DFT results

crystal	space group	case	experiment	theory	remark	result
Ba2Y2O5	Pbam	temperature: 300, mass of: Ba, mass: 300.0	-	Boltzmann equation in r²SCAN, with Ba's mass set to 300	-	relative coherence contribution to the lattice thermal conductivity at 300 K (BTE, r2SCAN, one element's mass changed) 12.80 %; four-phonon contribution to the total scattering rate of heat-carrying phonons at 300 K with one element's mass modified (BTE, r2SCAN) 9.8 %; phonon mean free path at 50% cumulative lattice thermal conductivity at 300 K (BTE, r2SCAN, one element's mass changed) 36.9 nm; a-axis lattice thermal conductivity κ_lat at 300 K with mass substitution on one element (r2SCAN, phonon BTE) 2.65 W m⁻¹ K⁻¹; κ_l,b (300 K, BTE, r2SCAN, mass substitution on one element) 2.23 W m⁻¹ K⁻¹; r²SCAN Boltzmann transport lattice thermal conductivity κ_lat along c at 300 K with an artificial mass for one element 2.72 W m⁻¹ K⁻¹
SrZn2As2	P-3m1	temperature: 300	-	HSE06	-	κ_L along c at 300 K (HSE06, phonon BTE) 3.32 W m⁻¹ K⁻¹
BiMg2O4	Fd-3m	(111)-oriented surface	-	r2SCAN	-	γ_surf 1.2 J/m^2
Pt2CuSi4	R-3m	-	-	r2SCAN	-	heat of formation -0.3 eV per atom
Ca5As3	P63/mcm	-	-	r2SCAN	the magnetic order is undecided	magnetic moment 0.1 μ_B/atom
ZnInAsTe	I212121	-	-	r2SCAN	-	shear modulus 26 GPa; Young modulus 67 GPa
Cu2Se3	Pmma	(201)-oriented surface	-	r2SCAN	-	E_vac − E_F 5.3 eV
Y5AgTe4	I4/m	-	-	r2SCAN	-	heat of formation -1.3 eV per atom
Al8Si	I4/mmm	-	-	phonons alone in r²SCAN, at 300 K	-	electron MFP at 300 K (r²SCAN, incl. SOC correction if any) 15.1 nm; phonon-limited electrical resistivity at 300 K 4.37 uOhm cm
WFeB	Pnma	-	ordered moment 0.8 μB (for Fe, 8 K, neutron powder diffraction)	r2SCAN	-	largest atomic magnetic moment 2.00 Bohr magnetons; spontaneous magnetization 0.00 T; abs((N_↑ − N_↓)/(N_↑ + N_↓)) at E_F 0.00 %; energy of the lowest non-ferromagnetic order relative to the ferromagnetic state -65 meV per magnetic atom
Pr2Zn3Ge6	Cmcm	-	-	r²SCAN, for the best-conducting or the mean polarisation	above a zero of ε1 at 0.80 eV that is too damped to count	energy of the lowest-lying plasmon mode for the most conducting or the mean polarization 15.10 eV
Be2Si2As3P	C2	-	-	HSE06 with spin-orbit coupling	-	theoretical band gap E_g 1.5 eV